At the r2SCAN level, AuLi₅B₆C₆ (#166) shows a mean atomic volume of 8.0 Å³/atom. At the HSE06 level, Pb₂Cs₂O₃ (#166) shows a mean atomic volume of 27.7 Å³/atom. According to HSE06, Ti₁₁Cu₄S₂₄ (#2) (treated as non-magnetic) has a mean atomic volume of 19.3 Å³/atom. At the r2SCAN+rVV10 level, Se11S (C2) shows a mean atomic volume of 26.7 Å³/atom. According to r2SCAN+rVV10, Ta₄HfAs₅ (#109) has a mean atomic volume of 17.6 Å³/atom. According to r2SCAN, Ga₄ZnON₄ (#160) has a mean atomic volume of 11.5 Å³/atom. According to r2SCAN, iridium trioxide (#182) has a mean atomic volume of 10.5 Å³/atom. At the r2SCAN level, monocalcium aluminate (#4) shows a mean atomic volume of 12.8 Å³/atom. When CaAl2O4 (P21/c) is measured, the volume is 12.76 Å³/atom (diffraction). According to r2SCAN, SrGa2Al3TaO11 (P63mc) has a mean atomic volume of 10.4 Å³/atom. At the r2SCAN level, V4Au5N3 (P-6m2) shows a mean atomic volume of 12.8 Å³/atom. At the r2SCAN+U level, rhombohedral CuLaO₃ shows a mean atomic volume of 11.5 Å³/atom. When CuLaO3 (R-3c) is measured, the volume is 11.54 Å³/atom (diffraction). At the r2SCAN level, Au₅K (#191) shows a mean atomic volume of 21.4 Å³/atom. In the lab, Au5K (P6/mmm) shows a volume of 20.75 Å³/atom (diffraction).